First-principles data

| Formula | Space group | System | Method | Remark | Result | measured |
|---|---|---|---|---|---|---|
| As₂Te₂S | R3m | - | DFT-LDA | - | calculated band gap 0.3 eV | - |
| Ti₂YLaO₆ | P4/mmm | - | MACE-MPA-0 (machine-learned potential) | without LO-TO splitting | top optical phonon 638 cm⁻¹ | - |
| TiTaN₂ | Imm2 | with the lattice vectors of TaVN₂ | GGA-PBE | - | mean distance to the nearest neighbour 2.153 Å; mean distance from the Ti site to its 6 nearest neighbours 2.159 Å | - |
| AlCoWTi | Pmmm | - | GGA-PBE | - | density 9.291 g/cm³; mean distance to the nearest neighbour 2.623 Å; lattice constant a 3.273 Å; lattice constant b 4.100 Å; lattice constant c 4.230 Å; mean distance from the W site to its 14 nearest neighbours 2.823 Å | - |
| Ga₄TeSe₂S | Cm | +2.4% (001) biaxial strain, out-of-plane dimension fixed | GGA-PBEsol | - | mean electron mass 0.19 electron masses | - |
| GaCu₂Sr | R3̄m | uniaxial [0001] strain of -0.5% | PET-MAD-S 1.6 (machine-learned potential) | - | energy relative to the unstrained cell 0.155 meV/atom; uniaxial stress, positive in tension -0.475 GPa | - |
| Al3As2Sb | Cm | - | r²SCAN+D4 | - | mean electron mass 0.32 electron masses | - |
| cesium hexachlorotitanate | Fm3̄m | - | GGA-PBE | - | calculated band gap 2.3 eV | Cs2TiCl6 (Fm-3m): optical gap = 2.54 eV (film, optical absorption onset) |
| K2PbClF6 | Fm-3m | - | DFT-LDA | - | calculated band gap 0.0 eV | - |
| AlGa₃O₆ | Cm | uniaxial [010] strain of +1% | GFN1-xTB (tight binding) | - | energy relative to the unstrained cell 0.584 meV/atom; uniaxial stress, positive in tension 1.694 GPa | - |
| wurtzite zinc oxide | - | uniaxial [112̄0] strain of -0.5% | GGA-PBEsol | - | mean transverse strain 0.185 % | - |
| TiSi₄C₅ | R3m | external pressure of 2 GPa | SevenNet-l3i5+D3(BJ) (machine-learned potential) | - | volume 11 Å³ per atom | - |
| Co₂RuSi₆ | P3̄m1 | biaxially strained by +2% in the (112̄0) plane | optB88-vdW | - | density of states within about 0.2 eV of the Fermi level 0.387 states/eV per atom | - |
| AlBNP | R3m | - | HSE06@PBE | - | calculated smallest direct gap 2.583 eV | - |
| ZrSn3S8 | - | sheet, -1.5% uniaxial strain in its plane, at right angles to a shortest lattice vector | GGA-PBE | - | mean electron mass 0.36 electron masses | - |
| Sc₃GaO₆ | R3 | - | GGA-PBE | - | mean electron mass 1.71 electron masses | - |
| CdAgMg₂ | Fm3̄m | external pressure of 4 GPa | revPBE+D3(BJ) | - | volume 17 Å³ per atom | - |
| orthorhombic strontium stannate | Pnma | ε = +2% along [010], all other strain components zero | rigid-ion Morse (force field) | - | energy relative to the unstrained cell 3.977 meV/atom; uniaxial stress, positive in tension 4.655 GPa | - |
| NbW6MoPt4 | Pm | -1% biaxial strain in the (010) plane | GGA-PBEsol | - | longest distance from Pt to its first shell of neighbours 2.994 Å; strain normal to the (010) plane 0.793 % | - |
| WSe3 | Pbca | - | r²SCAN+rVV10 | doubtful: it relaxed to a cell whose proportions differ from the given one's by over 8% | mean electron mass 0.31 electron masses | - |
| SnSiGe2 | R3m | +1% biaxial strain in the (10-10) plane | GGA-PBEsol | - | lattice constant c 40.90 Å; density 4.829 g/cm³; mean distance to the nearest neighbour 2.486 Å; shortest distance from Ge to its first shell of neighbours 2.403 Å; longest distance from Ge to its first shell of neighbours 2.668 Å; strain normal to the (10-10) plane -0.631 % | - |
| Pb₂Si₃C₂Ge₃ | Imm2 | - | GGA-PBE | - | energy of formation 0.4 eV per atom | - |
| Pb2ZrNbO6 | P4mm | - | GGA-PBEsol | - | volume 14 Å³ per atom | - |
| NiFe₇ | C2/m | biaxially strained by +2% in the (001) plane | WC | - | density of states within about 0.2 eV of the Fermi level 1.047 states/eV per atom; spin polarisation near the Fermi level 9.81 %; largest spin moment on one atom 2.195 μB | - |
| EuGaO3 | C2/m | -0.8% uniaxial strain along [100] | GGA-PBEsol | - | longest distance from Eu to its first shell of neighbours 2.382 Å; mean transverse strain 0.286 % | - |
| AlGa₃As₄ | I4̄2m | uniaxial [100] strain of +2% | rev-vdW-DF2 | - | mean electron mass 0.04 electron masses | - |
| SnPt2SSe5 | - | sheet, -0.5% uniaxial strain in its plane, at right angles to a shortest lattice vector | GGA-PBE | doubtful: the k-points may have missed a band edge, or a crossing of bands | electron affinity 4.6 eV | - |
| Zn2Ge2AsP3 | C2 | at 3 GPa | r²SCAN | - | mean electron mass 0.37 electron masses | - |
| In2AlN3 | Immm | - | PET-MAD-S 1.6 (machine-learned potential) | - | bulk modulus 208 GPa | - |
| CoFe₂Ru | P4/mmm | - | SevenNet-0 (machine-learned potential) | doubtful: it relaxed to a cell whose proportions differ from the given one's by over 8% | bulk modulus 184 GPa | - |
| WMoS4 | P-3m1 | - | GGA-PBE | - | calculated smallest direct gap 1.503 eV | Mo0.5W0.5S2 (alloy, P63/mmc): smallest direct gap = 1.86 eV (300 K, A exciton transition energy, exciton binding not added) |
| Fe₄STe₃ | Pmm2 | biaxially strained by +2% in the (100) plane | GGA-PBEsol | doubtful | volume 21 Å³ per atom | - |